Simulation summary

AlYO3 (No. 167), +1% equibiaxial strain in (0001) by PBEsol => calculated E_gap 4.93 eV
Mg2AsI (No. 160), under 2 GPa by PBEsol => mean atomic volume 29.1 Å^3/atom
B1 NaBr by WC => reciprocal of the direction-averaged inverse hole effective mass 0.979 m0
RuSrN2 (No. 129), in the SrSnN2 lattice by PBE => average distance from each atom to its closest neighbor 2.199 Å, average distance from the Ru site to its 5 nearest neighbors 2.096 Å
ordered Sn0.75Ge0.25 (No. 12), uniaxial strain ∥ [100]: +0.75% by PBEsol => lattice parameter a 11.46 Å, b-axis lattice constant 11.17 Å, lattice constant c 3.108 Å, ρ_calc 7.155 g/cm^3, average distance from each atom to its closest neighbor 2.813 Å, shortest bond length from Sn to its first coordination sphere 2.835 Å
alpha-Ti (No. 194) by PBE (remark: without LO-TO splitting) => highest-frequency Γ mode without LO–TO splitting 178 cm⁻¹
Ba4BiSb (I4mm) by PBEsol => mean atomic volume 44.3 Å^3/atom
ordered Mg0.5Cd0.5Se (No. 156), +1.5% equibiaxial strain in (11-20) by PBE => mean atomic volume 28.7 Å^3/atom
PbBaF2Cl2 (No. 166) by PBEsol => mean atomic volume 25.1 Å^3/atom
Heusler AlFe2Mn, +2.4% strain along the [110] axis, no transverse cell relaxation by PBEsol (remark: not the ground state) => magnetic moment per atom 0.51 μ_B/atom; vs measured: unstrained AlFe2Mn (Fm-3m): saturation moment per atom 0.395 μB (magnetization)
Al3Ti3C5 (No. 194) by PET-OMAD-S (machine-learned potential) => mean atomic volume 10.5 Å^3/atom
tetragonal PbTiO3 (P4mm), +3% uniaxial strain along [001] by GW (G₀W₀@PBE) => calculated E_gap 3.36 eV